r2SCANh run on trigonal InGaPAs in P3m1, biaxially strained by +1.6% in the (101̄0) plane finished: computed band gap = 0.7 eV
DD-r2SCANH run on LaBi2O4Br in P4/mmm, +0.8% uniaxial strain along [100] finished: computed band gap = 2.6 eV
PBEsol run on tetragonal ScGaAlN₃ in I4mm finished: computed band gap = 0.7 eV
GW (G0W0 from r2SCAN) run on ScYO3 in R-3, on the lattice of ScInO3 finished: computed band gap = 6.6 eV; vs experiment: ScYO3 (amorphous): band gap 6.0 eV (film)
r2SCAN run on rhombohedral RbNa₂BiBr₆ in R3 finished: computed band gap = 4.0 eV
HISS+SOC run on TiMo3Si2C6 in P3m1 finished: computed band gap = 0.0 eV
PBEsol run on Au in I4/mmm finished: computed band gap = 0.0 eV; vs experiment: Au (Fm-3m): band gap 0 eV (a metal, no gap)
HSE06 run on cubic CsBaHgSb in F4̄3m finished: computed band gap = 1.2 eV
optB88-vdW run on orthorhombic HgZn₃SeTe₃ in Pmm2 finished: computed band gap = 0.2 eV
optB88-vdW run on orthorhombic MgHfN₂ in Pnma finished: computed band gap = 1.6 eV
PBE0 run on trigonal Ba₂SCl₂ in P3̄m1 finished: computed band gap = 5.2 eV
HSE06 run on orthorhombic TaMo₂N₃ in Amm2 finished: computed band gap = 0.0 eV